La3Ge3Br2 (C2/m): calculated and measured properties

### Volume
| source | value | notes |
|---|---|---|
| DFT (PBE) | 27.86 Å³/atom | calculated |
| r2SCAN+rVV10 | 27.24 Å³/atom | calculated |
| experiment | 27.17 Å³/atom | diffraction |